HSE06 hybrid DFT predicts that body-centered tetragonal niobium dioxide (space group I4_1/a) has a G (polycrystalline average) of 99.6 GPa, a polycrystalline elastic modulus E of 263 GPa, a polycrystalline Poisson's ratio ν of 0.319, an elastic modulus C11 of 430 GPa, an elastic modulus C12 of 106 GPa and an elastic modulus C13 of 176 GPa. In experiments on it, the shear modulus is 97.19 GPa (tetragonal, 296 K, Hill average from single-crystal constants, ultrasonic pulse), the Poisson's ratio is 0.319 (tetragonal, 296 K, Hill average from single-crystal constants, ultrasonic pulse), the C11 is 433 GPa (single crystal, 293 K), the C12 is 93 GPa (single crystal, 293 K) and the C13 is 171 GPa (single crystal, 293 K).
r2SCANh predicts that zinc-blende gallium antimonide (space group F-43m) has a formation enthalpy of -0.3 eV atom⁻¹. When GaSb (F-43m) is measured, the formation enthalpy is -41.9 kJ/mol.
vdW-DF3-opt2 predicts that spinel MnCr2S4 (space group Fd-3m) has a calculated E_g^dir of 0.14 eV.
PBE+D3 gives L21 Co2MnGe a spin moment at the Co site of 1.04 μ_B and a spin moment at the Mn site of 2.93 μ_B. Experiment gives Co2MnGe (Fm-3m) an ordered moment of 0.93 μB (for Co, XMCD) and an ordered moment of 3.25 μB (for Mn, XMCD).
revTPSS gives rhombohedral chromium(III) bromide (remark: it relaxed far from the starting structure) a formation enthalpy of -0.9 eV atom⁻¹. Measurements on it find a formation enthalpy of -432.6 kJ/mol (298.15 K).
HSEsol gives α-tantalum metal an incompressibility of 215 GPa. Experimentally, it has a bulk modulus of 194 GPa (bcc, ultrasonic measurement).
revPBE+D3 predicts that zinc-blende CdTe (space group F-43m) (remark: without LO-TO splitting) has a highest Γ-point phonon frequency of 145 cm-1. When it is measured, the highest zone-centre phonon is 141 cm⁻¹ (Raman scattering).
LAK predicts that C14 ScFe2 (space group P6_3/mmc) has a formation enthalpy of -0.1 eV atom⁻¹.
SCAN predicts that antimony(III) fluoride (space group Ama2) has a formation enthalpy of -2.4 eV atom⁻¹. In the lab, SbF3 (Ama2) shows a formation enthalpy of -915.5 kJ/mol (orthorhombic, 298 K).
B3LYP predicts that rhombohedral bismuth(III) telluride (space group R-3m) (remark: it relaxed far from the starting structure) has a calculated E_g^dir of 1.95 eV. As measured, it has a smallest direct gap of 0.18 eV.
HSE06 hybrid DFT gives lacunar spinel GaNb4S8 a spin moment at the Nb site of 0.10 μ_B.
BLYP predicts that zinc tantalate (space group P4_2/mnm) has a formation enthalpy of -2.7 eV atom⁻¹.